First-principles data

Within DFT-LDA, SiC (P3m1, trigonal) is found to have a volume of 10.5 Å3/atom. In experiments on SiC (R3m), the volume is 10.33 Å³/atom (diffraction).
SnGeO4 (P321) (at 0.5 GPa) was studied in r²SCAN, where its average electron effective mass equals 0.43 m₀.
Within GGA-PBEsol, Ca2NI (R-3m, rhombohedral) (remark: without LO-TO splitting) is found to have a highest phonon wavenumber at q = 0 (without LO–TO splitting) of 380 cm⁻¹.
Pb3Zr2SnO9 (Pm, monoclinic) was studied in GGA-PBEsol (remark: doubtful: it relaxed to a cell whose proportions differ from the given one's by over 8%), where its volume equals 14.3 Å3/atom.
A freestanding sheet of PbHgBr4 (on the lattice of CdHgBr4) was studied in GGA-PBEsol, where its average nearest-neighbour interatomic distance equals 2.845 Å, its thickness excluding van der Waals radii equals 3.597 Å and its mean distance d_avg of the 6 nearest atoms from the Pb site equals 2.977 Å.
NaLiNb2O6 (R3) (-0.75% biaxial strain in the (11-20) plane) was studied in HSE06@PBE, where its computed min. direct gap equals 5.074 eV.
ScInN2 (Pmn2_1, orthorhombic) (+0.8% uniaxial strain along [001]) was studied in DFT-LDA, where its volume equals 14.5 Å3/atom.
CdZn5P4 (P-42m, tetragonal) was studied in PET-OMat-S (machine-learned potential), where its lowest zone-center optical phonon frequency (negative if imaginary) equals -58.74 cm⁻¹.
B1-MoN (Fm-3m, cubic) was studied in PET-OMAD-S (machine-learned potential), where its volume equals 9.9 Å3/atom. In the lab, MoN (P63mc) shows a volume of 10.01 Å³/atom (diffraction).
Within SevenNet-l3i5+D3(BJ) (machine-learned potential), InN (-1% biaxial strain in the (11-20) plane) is found to have a volume of 15.6 Å3/atom. As measured, unstrained InN (P63mc) has a volume of 15.39 Å³/atom (diffraction).
Cu2CoSnSe4 (Fmm2, orthorhombic) (+1.5% uniaxial strain along [001]) was studied in GGA-PBEsol, where its unit-cell parameter a equals 7.874 Å, its cell parameter along the b axis equals 7.923 Å, its unit-cell edge length c equals 11.22 Å, its density equals 5.888 g/cm^3, its average nearest-neighbour interatomic distance equals 2.373 Å and its smallest first-neighbour distance of tin equals 2.633 Å. When unstrained Cu2CoSnSe4 (tetragonal, I-42m) is measured, the density is 5.66 g/cm³ (X-ray density).
Within PBEsol0, Al3AsP2 (P3m1) is found to have a computed bandgap of 2.69 eV.
Si2SeCTe5 (P3m1, trigonal) was studied in HSE, where its computed bandgap equals 0.00 eV.
K2O (Fm-3m, cubic) was studied in DFT-LDA, where its average electron effective mass equals 0.39 m₀.
Ti4CoAl7 (Imm2, orthorhombic) (-1.5% biaxial strain in the (001) plane) was studied in PBE+rVV10L, where its average DOS within approximately ±0.4 eV of the Fermi level equals 0.601 states/eV per atom.
Within PBEsol0, SnSi3 (R3m) (-1.5% uniaxial strain along [0001]) is found to have a computed min. direct gap of 1.506 eV.
Within GGA-PBE, beta-Y2Si2O7 (C2/m) (-1.6% biaxial strain in the (100) plane) is found to have a unit-cell parameter a of 6.985 Å, a cell parameter along the b axis of 8.918 Å, a unit-cell edge length c of 4.705 Å, a density of 3.995 g/cm^3, an average nearest-neighbour interatomic distance of 1.749 Å and a smallest first-neighbour distance of yttrium of 2.246 Å. Experiment gives Y2Si2O7 (C2/m) a = 6.9, b = 8.98, c = 4.72 Å (on the paper's own axes). Experiment gives unstrained Y2Si2O7 (keiviite, monoclinic, thortveitite group, C2/m) a density of 4.05 g/cm³.
ScAl7N8 (P3m1, trigonal) was studied in DFT-LDA, where its computed bandgap equals 2.94 eV.
Mg2HgSeTe2 (I-4m2, tetragonal) was studied in PBEsol+D3, where its lowest zone-center optical phonon frequency (negative if imaginary) equals 18.27 cm⁻¹.
Within GGA-PBEsol, W4Cr (R-3m, rhombohedral) (-3% biaxial strain in the (11-20) plane) is found to have a volume of 14.4 Å3/atom.
Within PET-OMAD-S (machine-learned potential), Mg3Pb3S5Se (P3m1) is found to have an incompressibility of 62 GPa.
Within r2SCAN+rVV10, AuScSTe (R3m, rhombohedral) is found to have a computed bandgap of 0.00 eV.
Within rev-vdW-DF2, SnReSe4 (P2/m, monoclinic) is found to have an average DOS within approximately ±0.2 eV of the Fermi level of 0.656 states/eV per atom, a spin polarisation of the electronic states near the Fermi level of 17.75 % and a maximum site-projected spin moment of 0.746 μ_B.
Within GGA-PBE, Fe8Co7Ni (P4/mmm) (-2% biaxial strain in the (001) plane) is found to have a computed bandgap of 0.00 eV.